First-principles data

crystal; symmetry; observed; theory; atomic volume [A^3/atom]
AgLi; Pnma, no. 62; AgLi (Pm-3m): volume 15.90 Å³/atom (diffraction); DFT (r2SCAN); 16
AlPt2Ca2; C2/c, no. 15; -; DFT (r2SCAN); 21
TaZnCsTe4; I-4, no. 82; -; DFT (r2SCAN); 39
RbAu(IO3)4; C2; volume 16.34 Å³/atom (293 K, diffraction); DFT (r2SCAN); 17